formula; space group; case; theory; remark; computed band-gap energy [eV]; measured
γ-gallium monoselenide; R3m; 2D form, 4 ML; GLLB-SC; -; 1.9; GaSe (R3m): band gap 2.3 eV (film, doped, 3 layers, 77 K, Scanning tunnelling spectroscopy)
K6Cl5Br; P2/m; (110) surface, 3.9 Å film; DFT-HSE06; -; 4.9; -
CdCl2-type CdBr2; R-3m; -; DFT-HSE06; -; 4.0; band gap 4.5 eV
ordered AlP0.5As0.5 (11-20); R3m; t_film = 5.9 Å; PBE0@PBE; -; 1.6; -
Ga3P2As; Imm2; (010) surface, 5.8 Å film; DFT-PBEsol; doubtful: the gap is so narrow that the bands may be crossed or inverted; 0.1; -
thenardite-type silver(I) sulfate (001); -; t_film = 12.3 Å; DFT (LDA); -; 1.3; Ag2SO4 (Fddd): optical gap 3.86 eV (at room temperature, by diffuse reflectance, on a polycrystalline sample)
hexagonal germanium oxide; -; -; DFT-PBE; -; 3.7; band gap 6.6 eV (hexagonal, quartz type)
MgZnHf4N6I2; I4/mmm; -; DFT-PBEsol; -; 0.0; -
Sb2Te3 (antimony tritelluride); R-3m; 2D form, 2 ML; r2SCAN+rVV10; -; 0.5; bulk Sb2Te3 (tetradymite, R-3m): band gap 0.3 eV (298 K)
Zn2AsBr (11-20); R3m; t_film = 4.0 Å; DFT-HSE06; -; 3.3; -
cubic boron monoarsenide (110); -; t_film = 6.8 Å; PBEsol+D3; -; 0.4; BAs (cubic, F-43m): band gap 2.1 eV (single crystal, (110) face, approximate, interior of cleaved surface, p-type, possible tip-induced band bending, scanning tunnelling spectroscopy)
Ge2SiC (11-20); R3m; t_film = 5.3 Å; DFT-PBEsol; -; 0.0; -
ordered Hf0.5Zr0.5O2; I41/a; -; PW91; -; 4.3; -
AlTaO4; Cmc21; -; HSE06@PBE; -; 5.1; -
alpha-germanium(II) telluride; R3m; -; DFT-PBEsol; -; 0.4; optical gap 0.5 eV
GeSi2C2Sn; I-4m2; -; DFT-PBE; -; 0.0; -